Calculated properties

LaNaO$_{6}$SbSc (space group P2$_{1}$, monoclinic) (temperature: 300) was studied in r²SCAN, where its lattice thermal conductivity in its best direction at 300 K by the Boltzmann equation in r2SCAN equals 3.54 W/(m K), its mean lattice thermal conductivity with one isotope of each element at 300 K by the Boltzmann equation in r2SCAN equals 3.08 W/(m K), its share of the heat-carrying phonons' scattering that is by four-phonon collisions at 300 K by the Boltzmann equation in r2SCAN equals 11.0 %, its free path beyond which half of the heat is carried at 300 K by the Boltzmann equation in r2SCAN equals 33.5 nm, its lattice thermal conductivity along a at 300 K by the Boltzmann equation in r2SCAN equals 3.31 W/(m K) and its lattice thermal conductivity along b at 300 K by the Boltzmann equation in r2SCAN equals 3.54 W/(m K). AlInO$_{6}$Zn$_{3}$ (space group R3m, rhombohedral) was studied in r²SCAN, where its lattice thermal conductivity in its best direction at 300 K by the Boltzmann equation in r2SCAN equals 30.88 W/(m K) and its rise in the lattice thermal conductivity in r2SCAN at 300 K with one isotope of each element equals 4.7 %. zincblende gallium monoarsenide (space group F$\bar{4}$3m, cubic) was studied in r²SCAN, where its lattice thermal conductivity in its best direction at 300 K by the Boltzmann equation in r2SCAN equals 44.27 W/(m K) and its share of the lattice thermal conductivity in r2SCAN at 300 K that is left in grains of 50 nm equals 28.1 %. PbS$_{2}$Sn (space group P2$_{1}$/m, monoclinic) (temperature: 300) was studied in r2SCAN+rVV10, where its lattice thermal conductivity in its best direction at 300 K by the Boltzmann equation in r2SCAN equals 2.74 W/(m K), its mean lattice thermal conductivity with one isotope of each element at 300 K by the Boltzmann equation in r2SCAN equals 1.79 W/(m K), its share of the heat-carrying phonons' scattering that is by four-phonon collisions at 300 K by the Boltzmann equation in r2SCAN equals 9.4 %, its free path beyond which half of the heat is carried at 300 K by the Boltzmann equation in r2SCAN equals 11.3 nm, its lattice thermal conductivity along a at 300 K by the Boltzmann equation in r2SCAN equals 0.88 W/(m K) and its lattice thermal conductivity along b at 300 K by the Boltzmann equation in r2SCAN equals 2.74 W/(m K). In experiments on PbS2Sn (alloy, Pnma), the thermal conductivity is 1.16 W/(m K) (in the basal plane, 295 K). GeLi$_{2}$S$_{4}$Sr (space group I$\bar{4}$2m, tetragonal) was studied in r²SCAN, where its lattice thermal conductivity in its best direction at 300 K by the Boltzmann equation in r2SCAN equals 3.57 W/(m K). Within r²SCAN, HfO$_{4}$Sn (space group P2/c, monoclinic) (temperature: 300, grain: 20) is found to have a lattice thermal conductivity in its best direction at 300 K by the Boltzmann equation in r2SCAN of 18.71 W/(m K), a mean lattice thermal conductivity with one isotope of each element at 300 K by the Boltzmann equation in r2SCAN of 16.05 W/(m K), a share of the heat-carrying phonons' scattering that is by four-phonon collisions at 300 K by the Boltzmann equation in r2SCAN of 3.0 %, a free path beyond which half of the heat is carried at 300 K by the Boltzmann equation in r2SCAN of 76.9 nm, a lattice thermal conductivity along a at 300 K by the Boltzmann equation in r2SCAN of 16.68 W/(m K) and a lattice thermal conductivity along b at 300 K by the Boltzmann equation in r2SCAN of 12.50 W/(m K). Hg2BeTe3 (space group Cc) (temperature: 300) was studied in r2SCAN+rVV10, where its lattice thermal conductivity in its best direction at 300 K by the Boltzmann equation in r2SCAN equals 0.73 W/(m K), its mean lattice thermal conductivity with one isotope of each element at 300 K by the Boltzmann equation in r2SCAN equals 0.64 W/(m K), its share of the heat-carrying phonons' scattering that is by four-phonon collisions at 300 K by the Boltzmann equation in r2SCAN equals 33.0 %, its free path beyond which half of the heat is carried at 300 K by the Boltzmann equation in r2SCAN equals 40.9 nm, its lattice thermal conductivity along a at 300 K by the Boltzmann equation in r2SCAN equals 0.67 W/(m K) and its lattice thermal conductivity along b at 300 K by the Boltzmann equation in r2SCAN equals 0.58 W/(m K). Within r²SCAN, AgInTe$_{4}$Zn$_{2}$ (space group I$\bar{4}$, tetragonal) (temperature: 300) is found to have a lattice thermal conductivity in its best direction at 300 K by the Boltzmann equation in r2SCAN of 3.84 W/(m K), a mean lattice thermal conductivity with one isotope of each element at 300 K by the Boltzmann equation in r2SCAN of 3.84 W/(m K), a share of the heat-carrying phonons' scattering that is by four-phonon collisions in r2SCAN at 300 K of 21.3 %, a free path beyond which half of the heat is carried at 300 K by the Boltzmann equation in r2SCAN of 141.9 nm, a lattice thermal conductivity along a at 300 K by the Boltzmann equation in r2SCAN of 3.84 W/(m K) and a lattice thermal conductivity along b at 300 K by the Boltzmann equation in r2SCAN of 3.84 W/(m K). K$_{2}$PdSe$_{2}$ (space group Immm, orthorhombic) was studied in r2SCAN+rVV10, where its lattice thermal conductivity in its best direction at 300 K by the Boltzmann equation in r2SCAN equals 5.12 W/(m K). Within r²SCAN, CuCd2GaS4 (space group Cm) is found to have a lattice thermal conductivity in its best direction at 300 K by the Boltzmann equation in r2SCAN of 3.05 W/(m K). germanium(II) sulfide (space group Cmcm, orthorhombic) was studied in r2SCAN+D4, where its lattice thermal conductivity in its best direction at 300 K by the Boltzmann equation in r2SCAN equals 14.70 W/(m K) and its rise in the lattice thermal conductivity in r2SCAN with dispersion forces at 300 K with one isotope of each element equals 4.2 %. Within r²SCAN, Cu$_{2}$Ga$_{2}$STe$_{3}$ (space group C2, monoclinic) is found to have a lattice thermal conductivity in its best direction at 300 K by the Boltzmann equation in r2SCAN of 7.48 W/(m K). Ag$_{2}$GeIn$_{2}$S$_{6}$ (space group Cc, monoclinic) was studied in r²SCAN, where its lattice thermal conductivity in its best direction at 300 K by the Boltzmann equation in r2SCAN equals 0.80 W/(m K). Within r²SCAN, calcite-type indium(III) borate is found to have a lattice thermal conductivity in its best direction at 300 K by the Boltzmann equation in r2SCAN of 16.68 W/(m K). Within r2SCAN+rVV10, AsPSnZn (space group Cc, monoclinic) (temperature: 300) is found to have a lattice thermal conductivity in its best direction at 300 K by the Boltzmann equation in r2SCAN of 25.02 W/(m K), a mean lattice thermal conductivity with one isotope of each element at 300 K by the Boltzmann equation in r2SCAN of 23.76 W/(m K), a share of the heat-carrying phonons' scattering that is by four-phonon collisions in r2SCAN with dispersion forces at 300 K of 10.1 %, a free path beyond which half of the heat is carried at 300 K by the Boltzmann equation in r2SCAN of 557.6 nm, a lattice thermal conductivity along a at 300 K by the Boltzmann equation in r2SCAN of 22.64 W/(m K) and a lattice thermal conductivity along b at 300 K by the Boltzmann equation in r2SCAN of 21.25 W/(m K). As measured, AsPSnZn (alloy, I-42d) has a thermal conductivity of 2.3 W/(m K) (300 K, flash thermal diffusivity). Within r²SCAN, Mg2ZnTe3 (space group Cc) is found to have a lattice thermal conductivity in its best direction at 300 K by the Boltzmann equation in r2SCAN of 11.41 W/(m K). Within r²SCAN, La$_{2}$SnTe (space group I4$_{1}$/amd, tetragonal) (temperature: 300) (remark: without scattering by electrons; metallic, and in good metals electrons carry most of the heat; the lattice part leaves out scattering by electrons, so may be too high) is found to have a lattice thermal conductivity in its best direction at 300 K by the Boltzmann equation in r2SCAN of 19.46 W/(m K), a mean lattice thermal conductivity with one isotope of each element at 300 K by the Boltzmann equation in r2SCAN of 18.54 W/(m K), a lattice thermal conductivity along a at 300 K by the Boltzmann equation in r2SCAN of 19.46 W/(m K), a lattice thermal conductivity along b at 300 K by the Boltzmann equation in r2SCAN of 19.46 W/(m K) and a lattice thermal conductivity along c at 300 K by the Boltzmann equation in r2SCAN of 14.30 W/(m K). Lu2MgS4 (space group Pnma) was studied in r²SCAN, where its lattice thermal conductivity in its best direction at 300 K by the Boltzmann equation in r2SCAN equals 4.56 W/(m K). TlYP2Se6 (space group P21) was studied in r²SCAN, where its lattice thermal conductivity in its best direction at 300 K by the Boltzmann equation in r2SCAN equals 0.63 W/(m K). M'-lutetium orthotantalate was studied in r²SCAN, where its lattice thermal conductivity in its best direction at 300 K by the Boltzmann equation in r2SCAN equals 6.12 W/(m K). Within r²SCAN, ordered Mg$_{0.2}$Cd$_{0.8}$S (space group I$\bar{4}$, tetragonal) is found to have a lattice thermal conductivity in its best direction at 300 K by the Boltzmann equation in r2SCAN of 8.31 W/(m K). Within r²SCAN, AlGaSe$_{3}$ (space group Cc, monoclinic) is found to have a lattice thermal conductivity in its best direction at 300 K by the Boltzmann equation in r2SCAN of 7.22 W/(m K) and a rise in the lattice thermal conductivity in r2SCAN at 300 K with one isotope of each element of 2.41 %. M-type yttrium orthotantalate was studied in r²SCAN, where its lattice thermal conductivity in its best direction at 300 K by the Boltzmann equation in r2SCAN equals 6.46 W/(m K). ilmenite-type magnesium metagermanate was studied in r2SCAN+rVV10, where its lattice thermal conductivity in its best direction at 300 K by the Boltzmann equation in r2SCAN equals 19.36 W/(m K). Within r2SCAN+rVV10, BaP$_{4}$Te$_{2}$ (space group Pnma, orthorhombic) is found to have a lattice thermal conductivity in its best direction at 300 K by the Boltzmann equation in r2SCAN of 4.86 W/(m K). chalcopyrite lithium gallium ditelluride (space group I$\bar{4}$2d, tetragonal) was studied in r2SCAN+rVV10, where its lattice thermal conductivity in its best direction at 300 K by the Boltzmann equation in r2SCAN equals 7.19 W/(m K). Ca$_{2}$La$_{2}$MgO$_{12}$Ti$_{3}$ (space group P1, triclinic) was studied in r²SCAN, where its lattice thermal conductivity in its best direction at 300 K by the Boltzmann equation in r2SCAN equals 2.72 W/(m K). Within r2SCAN+rVV10, CdMgTe$_{4}$Zn$_{2}$ (space group I$\bar{4}$2m, tetragonal) is found to have a lattice thermal conductivity in its best direction at 300 K by the Boltzmann equation in r2SCAN of 6.53 W/(m K). Within r²SCAN, pyrite-type MgSe2 (space group Pa-3) is found to have a lattice thermal conductivity in its best direction at 300 K by the Boltzmann equation in r2SCAN of 6.41 W/(m K) and a rise in the lattice thermal conductivity in r2SCAN at 300 K with one isotope of each element of 6.63 %. Within r²SCAN, Na$_{3}$O$_{2}$Tl (space group Pnma, orthorhombic) is found to have a lattice thermal conductivity in its best direction at 300 K by the Boltzmann equation in r2SCAN of 3.49 W/(m K). ordered Ga$_{0.75}$Al$_{0.25}$N (space group Cm, monoclinic) was studied in r²SCAN, where its lattice thermal conductivity in its best direction at 300 K by the Boltzmann equation in r2SCAN equals 158.42 W/(m K). KNaO$_{3}$Ti (space group C2/c, monoclinic) was studied in r²SCAN, where its lattice thermal conductivity in its best direction at 300 K by the Boltzmann equation in r2SCAN equals 6.10 W/(m K).